Compound	Symmetry	expt.	Theory	Calculated least direct gap [eV]
ZnSb<sub>2</sub>O<sub>6</sub>	P4<sub>2</sub>/mnm, no. 136	band gap 3.35 eV (powder, UV-vis diffuse reflectance)	DFT (PBE)	0.58